Within rev-vdW-DF2, TaSe2H in R3m is found to have a volume of 17 Å³/atom. SnSi6C in Pm ((100) biaxial strain, ε = -0.75%) was studied in r²SCAN, where its volume equals 18 Å³/atom. RuNi2Al2Ge in I4/mmm was studied in SOGGA, where its volume equals 12 Å³/atom. Sr2PtAuZn2Si4 in C222 was studied in HSE, where its volume equals 19 Å³/atom. NaHClBr in Cm ((100) biaxial strain, ε = -0.75%) was studied in AM05, where its volume equals 27 Å³/atom. Within PET-OMat-S (machine-learned potential), Sr5CaAg4Li2 in C2/m is found to have a volume of 31 Å³/atom. CaCuIn2 in Cmcm (at p = 1 GPa) was studied in PET-OMat-S (machine-learned potential), where its volume equals 22 Å³/atom. Experimentally, CaCuIn2 (Cmcm) at ambient pressure has a volume of 22.09 Å³/atom (diffraction). Within r²SCAN, Mg2Bi2AsP in C2 is found to have a volume of 27 Å³/atom. Sr2AgMg in Amm2 was studied in r2SCAN+D3(BJ), where its volume equals 35 Å³/atom. Within GGA-PBEsol, RbKPtC2 in P3m1 is found to have a volume of 24 Å³/atom. Within OFR2, Ca3GaO in Pm-3m is found to have a volume of 21 Å³/atom. Within GGA-PBEsol, ScAgCuGa in F-43m is found to have a volume of 16 Å³/atom. nickel monogermanide (NiGe) in Pm-3m was studied in HSE, where its volume equals 13 Å³/atom. Experiment gives NiGe (Pnma) a volume of 13.40 Å³/atom (diffraction). Within PET-OMat-S (machine-learned potential), Ge2SSe in I-42d (remark: doubtful: it relaxed to a cell whose proportions differ from the given one's by over 8%) is found to have a volume of 29 Å³/atom. yttrium vanadate (YVO4) in I41/amd (uniaxially strained by +0.5% along [001]) was studied in PET-OMAD-S (machine-learned potential), where its volume equals 13 Å³/atom. In the lab, unstrained YVO4 (I41/amd) shows a volume of 13.28 Å³/atom (diffraction). Ti2CuIn in P4/mmm was studied in HSE, where its volume equals 17 Å³/atom. Au3In in P63/mmc was studied in PET-MAD-S 1.6 (machine-learned potential), where its volume equals 19 Å³/atom. In experiments on Au3In (Pmmn), the volume is 17.98 Å³/atom (diffraction). TaV2N3 in P31m was studied in r2SCAN+SOC, where its volume equals 11 Å³/atom. Within HISS, Ni3Co4Ge2 in P-3m1 (remark: doubtful) is found to have a volume of 12 Å³/atom. Within r²SCAN, MgCd2S3 in Immm is found to have a volume of 19 Å³/atom. Within r²SCAN, BaMgS2O8 in P-3m1 is found to have a volume of 14 Å³/atom. CsRb3Tl2In2Te4 in Pm was studied in HSE, where its volume equals 44 Å³/atom. Al2At3 in I41/amd was studied in GGA-PBEsol, where its volume equals 35 Å³/atom. Al2SbBi in P-4m2 was studied in r2SCAN+SOC, where its volume equals 31 Å³/atom. Within AM05, A15 Ta3Sb is found to have a volume of 18 Å³/atom. Experimentally, it has a volume of 18.24 Å³/atom (diffraction). Within HSE, TaAu in Cmme is found to have a volume of 18 Å³/atom. Within r²SCAN, TiMo2Sn in Ama2 is found to have a volume of 17 Å³/atom. Within SevenNet-0 (machine-learned potential), TaTiNb4Si4 in P4/m is found to have a volume of 16 Å³/atom. Mo2Al3 in P4/m was studied in r²SCAN, where its volume equals 15 Å³/atom. corundum-type V2O3 in R-3c (-1.2% biaxial strain in the (10-10) plane) was studied in HSEsol, where its volume equals 10 Å³/atom. When unstrained V2O3 (R-3c) is measured, the volume is 9.88 Å³/atom (diffraction). Within mBEEF, La3AlO in Pm-3m is found to have a volume of 25 Å³/atom. Ti3Te in Pm-3n was studied in OFR2, where its volume equals 17 Å³/atom.